With r2SCAN+rVV10, we obtain for Na3GeTe3 (space group P21/c, #14) a mean atomic volume of 31.1 Å3/atom.
Calculations on Ba3(BO3)As (space group P63/mmc, #194) with HSEsol yield a mean atomic volume of 22.3 Å3/atom. When Ba3(BO3)As (P63/mmc) is measured, the volume is 22.50 Å³/atom (diffraction).
Calculations on K2AuSb (space group Cmcm, #63) with r2SCAN+rVV10 yield a mean atomic volume of 33.0 Å3/atom.
Calculations on Ce3Th4O14 (space group C2/m, #12) with DFT-HSE06 yield a mean atomic volume of 13.9 Å3/atom.
With r2SCAN+rVV10, we obtain for La4As3S (space group Cmmm, #65) a mean atomic volume of 28.4 Å3/atom.
Calculations on ordered GaSb0.75As0.25 (space group P-43m, #215) with HSE06+D3 yield a mean atomic volume of 26.2 Å3/atom.
Calculations on Heusler Ni2MnGe with DFT-r2SCAN yield a mean atomic volume of 12.0 Å3/atom.
Calculations on β-ZrNBr with optB86b-vdW yield a mean atomic volume of 18.8 Å3/atom. Experimentally, ZrNBr (Pmmn) has a volume of 21.37 Å³/atom (diffraction).
Calculations on Li3AgSn (space group R3m) with r2SCAN+rVV10 yield a mean atomic volume of 17.2 Å3/atom.
Calculations on MgTa2O6 (space group P42/mnm) with r2SCAN+rVV10 yield a mean atomic volume of 11.3 Å3/atom. In the lab, it shows a volume of 11.38 Å³/atom (diffraction).
Calculations on CuCd2GaTe4 (space group Pmn21, #31) with DFT-r2SCAN yield a mean atomic volume of 31.1 Å3/atom.
Calculations on LiAg4Zn7In4Te16 (space group I-4) with HSEsol yield a mean atomic volume of 30.2 Å3/atom.